{"formula": "gadolinium vanadate", "sg": "P4/nbm", "xc": "HSE", "largest local spin magnetic moment μ_spin [μ_B]": 6.844}
{"formula": "FeCuBr₂I₂", "sg": "P1", "case": "-1% biaxial strain in the (001) plane", "xc": "r²SCAN", "largest local spin magnetic moment μ_spin [μ_B]": 3.725, "E(ε) − E(0) [meV per atom]": 0.196, "average in-plane stress (σxx + σyy)/2 (tensile > 0) [GPa]": -0.097}
{"formula": "iridium tetrafluoride", "sg": "Fdd2", "case": "at 7.5 GPa", "xc": "SCAN+rVV10", "largest local spin magnetic moment μ_spin [μ_B]": 0.694}
{"formula": "MnRbSb", "sg": "P4/nmm", "xc": "r²SCAN+rVV10", "largest local spin magnetic moment μ_spin [μ_B]": 4.229, "experiment": "ordered moment 4.22 μB (powder, for Mn, 9.9 K, neutron diffraction)"}
{"formula": "VMnInF₆", "sg": "P312", "case": "-1.2% uniaxial strain along [11-20]", "xc": "rMS-RPBEl", "largest local spin magnetic moment μ_spin [μ_B]": 4.615}
{"formula": "FrCrS2", "sg": "R-3m", "case": "spins parallel", "xc": "TASK", "largest local spin magnetic moment μ_spin [μ_B]": 3.399}
{"formula": "copper metavanadate", "sg": "P1̄", "case": "+1% uniaxial strain along [001]", "xc": "HISS", "largest local spin magnetic moment μ_spin [μ_B]": 0.801, "experiment": "unstrained CuV2O6 (triclinic, P-1): ordered moment 0.7 μB (for Cu, 0 K, powder neutron diffraction with NMR extrapolation)"}
{"formula": "VSe", "sg": "P63/mmc", "case": "+2.4% biaxial strain in the (10-10) plane", "xc": "HISS", "remark": "not the ground state", "largest local spin magnetic moment μ_spin [μ_B]": 2.759}
{"formula": "GaCrCu₂O₄", "sg": "P3̄m1", "case": "spins up-up-down", "xc": "BLYP", "largest local spin magnetic moment μ_spin [μ_B]": 2.357, "ΔE relative to the FM-initialised state [meV per Cr atom]": -31.79}
{"formula": "HfMnCu₂S₄", "sg": "I4̄2m", "case": "+2% biaxial strain in the (010) plane, other dimensions held", "xc": "LC-ωPBE", "largest local spin magnetic moment μ_spin [μ_B]": 4.513}
{"formula": "MnC18N5H16O4", "sg": "P-1", "xc": "LDA+U", "largest local spin magnetic moment μ_spin [μ_B]": 3.714}
{"formula": "C₂CuN₂Se₂", "sg": "C2/m", "case": "at 2 GPa", "xc": "HSE06+D3(BJ)", "remark": "doubtful", "largest local spin magnetic moment μ_spin [μ_B]": 0.381}
{"formula": "VMgI₄", "sg": "C2/m", "case": "spins parallel", "xc": "r²SCAN+D3(BJ)", "largest local spin magnetic moment μ_spin [μ_B]": 2.577}
{"formula": "CuLi₃Cl₆", "sg": "R3", "xc": "BEEF-vdW", "largest local spin magnetic moment μ_spin [μ_B]": 0.704}
{"formula": "PtCuF₆", "sg": "P3̄1c", "xc": "HSE", "largest local spin magnetic moment μ_spin [μ_B]": 0.873}
{"formula": "vanadium(III) fluoride", "case": "2D form", "xc": "HSE", "remark": "doubtful: the cells may be in different spin or electronic states, so their differences needn't come from the stated change", "largest local spin magnetic moment μ_spin [μ_B]": 1.952}
{"formula": "Cu₃BaO₄", "sg": "Cmmm", "xc": "HSE", "remark": "doubtful", "largest local spin magnetic moment μ_spin [μ_B]": 0.647}
{"formula": "CrLi₃H₆", "sg": "C2/m", "xc": "DD-r²SCANH", "largest local spin magnetic moment μ_spin [μ_B]": 3.053}
{"formula": "Pd₃Fe", "sg": "Pmmn", "case": "spins 90° spiral", "xc": "WC", "largest local spin magnetic moment μ_spin [μ_B]": 3.284, "energy difference E − E(ferromagnetic start) [meV per Fe atom]": 99.19, "experiment": "Pd3Fe (Cu3Au type, Pm-3m): ordered moment 2.7 μB (for Fe)"}
{"formula": "Mn₂Zr", "sg": "Fd3̄m", "xc": "r²SCAN", "largest local spin magnetic moment μ_spin [μ_B]": 2.009}
{"formula": "OsBa₂P₂", "sg": "I4/mmm", "case": "at 2 GPa", "xc": "GGA-PBEsol", "largest local spin magnetic moment μ_spin [μ_B]": 0.260}
{"formula": "Mn₂Mg₂S₃Se", "sg": "Cm", "case": "+3% uniaxial strain along [001], other dimensions held", "xc": "M06-2X", "largest local spin magnetic moment μ_spin [μ_B]": 4.563}
{"formula": "C₁₄H₁₄NiO₁₆", "sg": "P1̄", "xc": "HSE", "largest local spin magnetic moment μ_spin [μ_B]": 1.763}
{"formula": "wolframite-type nickel molybdate", "case": "-2% biaxial strain in the (001) plane", "xc": "GGA-PBEsol", "largest local spin magnetic moment μ_spin [μ_B]": 1.420, "E(ε) − E(0) [meV per atom]": 7.772, "average in-plane stress (σxx + σyy)/2 (tensile > 0) [GPa]": -5.878, "experiment": "unstrained NiMoO4 (C2/m): ordered moment 1.45 μB (for Ni, 1.5 K, neutron powder diffraction)"}
{"formula": "manganese carbodiimide", "sg": "P6₃/mmc", "xc": "MS2", "remark": "not the ground state", "largest local spin magnetic moment μ_spin [μ_B]": 4.486}
{"formula": "CuSnO2", "sg": "C2/m", "xc": "LDA+U", "largest local spin magnetic moment μ_spin [μ_B]": 0.000}
{"formula": "ReAg₂F₆", "sg": "P3̄m1", "xc": "GGA-PBEsol", "largest local spin magnetic moment μ_spin [μ_B]": 2.315}
{"formula": "Np₂KTe₆", "sg": "Immm", "case": "+1% biaxial strain in the (001) plane", "xc": "GGA-PBEsol", "remark": "doubtful: the k-mesh, or the interpolation on it, may be too coarse", "largest local spin magnetic moment μ_spin [μ_B]": 3.420}
{"formula": "rock salt nickel oxide", "xc": "r²SCAN", "remark": "not the ground state", "largest local spin magnetic moment μ_spin [μ_B]": 1.694, "experiment": "ordered moment 2 μB (for Ni, bulk)"}
{"formula": "MnCs₃O₄", "sg": "I4̄2m", "case": "on the lattice of Cs3ReO4", "xc": "r²SCAN0", "largest local spin magnetic moment μ_spin [μ_B]": 1.887}
{"formula": "rambergite (manganese sulfide)", "case": "spins up-up-down-down", "xc": "BLYP", "largest local spin magnetic moment μ_spin [μ_B]": 4.558, "energy difference ΔE with respect to the FM-initialised solution [meV per Mn atom]": -101.3, "experiment": "MnS (wurtzite, P63mc): ordered moment 5 μB (for Mn)"}
{"formula": "CuCrO2", "sg": "P63/mmc", "case": "-1.5% biaxial strain in the (0001) plane", "xc": "r²SCAN", "largest local spin magnetic moment μ_spin [μ_B]": 2.731, "experiment": "CuCrO2 (R-3m): ordered moment 2.8 μB (for Cr, give or take 0.2, the largest moment of an elliptical helix, at 5 K, by neutron diffraction, on a single crystal)"}